Calculated properties

Crystal; Symmetry; System; Theory; Result; lab value
trigonal SiGeC₂; P3m1, no. 156; at 4 GPa; HSE06; volume per atom 10.8 Å³/atom; -
orthorhombic CoPt₂Cu₃; Pmmm, no. 47; +1.5% biaxial strain in the (001) plane, other dimensions held; HSE06; net spin moment 0.45 μB per atom; -
tetragonal CdInGaGeN₄; I-4, no. 82; -2% uniaxial strain along [100]; r2SCAN; volume per atom 13.2 Å³/atom; -
monoclinic Sc₆S₂Se₂Te₅; C2/m, no. 12; at 1 GPa; HSE06+D3; calculated minimum vertical band gap 1.378 eV; -
orthorhombic Mn₂Ni₃Au₃; Pmmm, no. 47; -; PBEsol; "volumetric mass density 13.44 g/cm³; average nearest-neighbour interatomic distance 2.604 angstrom; lattice parameter a 3.787 angstrom; cell length b 3.837 angstrom; unit cell dimension c 7.454 angstrom; mean bond length between the Ni site and its 12 nearest neighbours 2.658 angstrom"; -
trigonal Zn₄STe₃; P3m1, no. 156; -; vdW-DF-cx; formation energy -0.41 eV atom⁻¹; -
Hf2Pt3; Cmcm; -; SOGGA; N(E) within ~0.2 eV of E_F 0.460 states/eV per atom; -
monoclinic CCl₃F₃Pb; C2/m, no. 12; -; BEEF-vdW; average electron effective mass 1.83 m_e; -
trigonal HfPt₄Se₇Te₃; P3m1, no. 156; -; LAK; calculated bandgap 0.00 eV; -
cubic TlPdF₃; Pm-3m, no. 221; -; BLYP; "Poisson's ratio (Hill) 0.369; isotropic aggregate V_P 3.516 km s⁻¹; isotropic aggregate V_S 1.602 km s⁻¹; elastic Debye temperature θ_D 208.8 K"; -
Mn4Fe2PtNi3; P4mm; -; PBEsol; volume per atom 11.4 Å³/atom; -
orthorhombic BiVSe₄; Pnna, no. 52; -; HSE06; maximum spin magnetic moment on a single atom 1.759 μB; -
tetragonal LaTaO₄; I4₁/a, no. 88; at 15 GPa; PBEsol; volume per atom 12.4 Å³/atom; LaTaO4 (Cmc21) at ambient pressure: volume = 13.61 Å³/atom (diffraction)
cubic InAt; Fm-3m, no. 225; -; PBEsol; bulk modulus B_0 18 GPa; -
SnNS3; R-3; -; r2SCAN+rVV10; N(E) within ~0.2 eV of E_F 0.223 states/eV per atom; -
orthorhombic NbMoCu₃Al₃; Pmm2, no. 25; +2.4% uniaxial strain along [001]; PET-OMAD-S (machine-learned potential); volume per atom 14.3 Å³/atom; -